K2Na4Co2O5 (P42/mnm): theory against experiment

### Volume
| source | value | notes |
|---|---|---|
| r²SCAN+rVV10 | 15.26 Å³/atom | calculated |
| r²SCAN+U | 15.69 Å³/atom | calculated |
| measured | 15.95 Å³/atom | diffraction |